{"compound": "ordered W0.5Mo1.5Nb", "space_group": "P4/mmm, no. 123", "method": "GGA-PBEsol", "remark": "without LO-TO splitting", "highest phonon wavenumber at q = 0 (without LO–TO splitting) [cm^-1]": 264}
{"compound": "Cs2Al2As2S", "space_group": "C2/m, no. 12", "method": "GGA-PBEsol", "remark": "without LO-TO splitting", "highest phonon wavenumber at q = 0 (without LO–TO splitting) [cm^-1]": 402}
{"compound": "YCuSSe", "space_group": "Cmm2, no. 35", "method": "HSE", "remark": "without LO-TO splitting", "highest phonon wavenumber at q = 0 (without LO–TO splitting) [cm^-1]": 328}
{"compound": "ordered In0.75Al0.25As0.75Sb0.25", "space_group": "R3m, no. 160", "method": "r²SCAN", "remark": "without LO-TO splitting", "highest phonon wavenumber at q = 0 (without LO–TO splitting) [cm^-1]": 321}
{"compound": "Ba2Bi2O7", "space_group": "Imma", "method": "HSE", "remark": "without LO-TO splitting", "highest phonon wavenumber at q = 0 (without LO–TO splitting) [cm^-1]": 666}
{"compound": "As2SSe2", "space_group": "R-3m", "system": "+3% biaxial strain in the (0001) plane, other dimensions held", "method": "vdW-DF-cx", "remark": "without LO-TO splitting", "highest phonon wavenumber at q = 0 (without LO–TO splitting) [cm^-1]": 243}
{"compound": "CaNi3In2", "space_group": "P6/mmm, no. 191", "method": "PET-OMat-S (machine-learned potential)", "remark": "without LO-TO splitting", "highest phonon wavenumber at q = 0 (without LO–TO splitting) [cm^-1]": 256}
{"compound": "Er2BiTe", "space_group": "R-3m", "system": "on the lattice of Y2BiTe", "method": "SevenNet-l3i5 (machine-learned potential)", "remark": "without LO-TO splitting", "highest phonon wavenumber at q = 0 (without LO–TO splitting) [cm^-1]": 88}
{"compound": "Mg2GaAl2", "space_group": "P2/m, no. 10", "method": "PET-OMat-S (machine-learned potential)", "remark": "doubtful; without LO-TO splitting", "highest phonon wavenumber at q = 0 (without LO–TO splitting) [cm^-1]": 321}
{"compound": "ordered Ga0.4In0.4Al0.2N", "space_group": "R-3m, no. 166", "method": "GGA-PBEsol", "remark": "without LO-TO splitting", "highest phonon wavenumber at q = 0 (without LO–TO splitting) [cm^-1]": 658}
{"compound": "indium(III) sulfide", "space_group": "R-3c, no. 167", "system": "shear strain of +3% between the [0001] and [1-100] directions", "method": "LDA", "remark": "without LO-TO splitting", "highest phonon wavenumber at q = 0 (without LO–TO splitting) [cm^-1]": 353, "experiment": "unstrained In2S3 (beta, I41/amd): highest zone-centre phonon 368 cm⁻¹ (300 K, Raman)"}
{"compound": "HgSe", "space_group": "P3221", "system": "-1.5% uniaxial strain along [1-100]", "method": "r²SCAN", "remark": "without LO-TO splitting", "highest phonon wavenumber at q = 0 (without LO–TO splitting) [cm^-1]": 227, "experiment": "unstrained HgSe (F-43m): highest zone-centre phonon 132 cm⁻¹ (far-infrared reflectivity)"}